First-principles data

orthorhombic Co₄HfNbSi₄ (space group No. 65) | PET-OMat-S (machine-learned potential) | volume: 13.1 Å³/atom
orthorhombic ordered YNaSTe₀.₅Se₀.₅ (space group No. 38) | LDA | direction-averaged hole mass mh (harmonic mean): 0.313 m_0 | ΔH_mix relative to YNaSSe (Cmmm) and YNaSTe (Cmmm): 2.084 meV/atom
trigonal BaPBiO₆ (space group No. 149), keeping the BaVBiO₆ lattice | r²SCAN (remark: doubtful) | static dielectric constant: 14.7
hexagonal Cd₂ZnS₃ (space group No. 186) | r²SCAN+rVV10 | calculated lowest direct bandgap: 1.731 eV
tetragonal TiNiAl₂ (space group No. 123) | mBEEF | formation enthalpy: -0.52 eV per atom
triclinic CsSnGaF₆ (space group No. 1), under uniaxial strain of -3.6% in the [001] direction, other dimensions fixed | PBEsol | calculated band gap: 4.33 eV
orthorhombic BaSrMgAs₂ (space group No. 36) | r²SCAN | formation enthalpy: -1.30 eV per atom
Ba3SrNb2O9 (space group P-3m1), -1.2% biaxial strain in the (0001) plane | HSE06 | calculated lowest direct bandgap: 4.576 eV
wurtzite CdS (space group P63mc), +1.5% shear strain between [0001] and [1-100] | HLE16 | calculated band gap: 2.62 eV; vs lab value: unstrained CdS (P63mc): band gap 2.5 eV
hexagonal ordered Sn₀.₅Ge₀.₅ (space group No. 186) | HSEsol | density of states N(E) averaged over approximately EF ± 0.2 eV: 0.009 states/eV per atom
tetragonal Mg₂LaPtGa (space group No. 107) | r²SCAN | calculated band gap: 0.00 eV
rhombohedral SrSb₂Sc₂O₇ (space group No. 155) | AM05 | CBM effective mass: 1.52 m_0